Simulation summary

Formula	Symmetry	measured	Theory	Remark	Energy of formation [eV per atom]
MnSO4	Cmcm	formation enthalpy = -1064 kJ/mol (298 K)	revPBE	-	-1.29
orthorhombic Cs3 Cu2 I5	#62	-	HSE06 hybrid DFT	-	-1.19
monoclinic zinc diarsenide	-	formation enthalpy = -10 kcal/mol (298 K)	optB88-vdW	-	-0.15
chalcopyrite AgGaS2	I-42d	formation enthalpy = -302.8 kJ/mol (298 K, EMF)	r2SCAN meta-GGA	-	-0.64
tetragonal Ag1 Zr2	#139	-	DFT (PBEsol)	-	-0.12
calcite-type cobalt carbonate	-	formation enthalpy = -722.7 kJ/mol (powder, 298 K, tabulated standard enthalpy of formation)	DFT-LDA	-	-1.32
B2 YRh	#221	formation enthalpy = -152 kJ/mol, or -0.789 eV/atom (298 K, high temperature calorimetry)	optB86b-vdW	-	-0.86
MnP-type PtGe	Pnma	formation enthalpy = -91 kJ/mol (by direct synthesis calorimetry)	r2SCANh	-	-0.52
monoclinic Ba1 In2 O4	#14	-	B3LYP	-	-2.01
orthorhombic B6 Na3 O13 V1	#19	-	PBE+U	it relaxed far from the starting structure	-2.62
lacunar spinel GaV4Se8	F-43m	-	r2SCAN meta-GGA	-	-0.92
A-type Pr2O3	P-3m1	formation enthalpy = -1823 kJ/mol, or -3.779 eV/atom (A-type)	DFT (PBE)	-	-3.23